[r²SCAN0] monoclinic lanthanum phosphate: total (electronic + ionic) dielectric constant = 11; vs lab value: static permittivity 10.4 (polycrystal, microwave resonance)
[HSE06+D3] monoclinic Ba(N3)2 (barium azide) [P2_1/m, no. 11]: total (electronic + ionic) dielectric constant = 7; vs lab value: static permittivity 7.7
[r²SCAN+D4] orthorhombic BaZnF4 (barium zinc fluoride) [Cmc2_1, no. 36]: total (electronic + ionic) dielectric constant = 12
[HSE06] ilmenite-type nickel titanate: total (electronic + ionic) dielectric constant = 19; vs lab value: static permittivity 18 (ceramic)
[r²SCAN] zircon-type ZrSiO4: total (electronic + ionic) dielectric constant = 12; vs lab value: static permittivity 12 (tetragonal)
[LDA] Ag6Mo10O33 [P-1] (remark: it relaxed far from the starting structure): total (electronic + ionic) dielectric constant = 15; vs lab value: static permittivity 14 (ceramic, microwave, sintered at 500 C)
[PBE+D3] tetragonal Ba2TbNbO6 [I4/m, no. 87]: total (electronic + ionic) dielectric constant = 46; vs lab value: Ba(Tb0.5Nb0.5)O3 (alloy): static permittivity 39 (ceramic, microwave frequency)
[PBE0] orthorhombic NbSbO4 [Pna2_1, no. 33]: total (electronic + ionic) dielectric constant = 78